Simulation summary

ZnSnO3 [C2/m] by DFT (LDA) (remark: without LO-TO splitting) → highest zone-center phonon 683 cm⁻¹
ε-Ti2N by SevenNet-l3i5 (machine-learned potential) → volume 12 Å³ per atom; vs measured: volume = 12.37 Å³/atom (diffraction)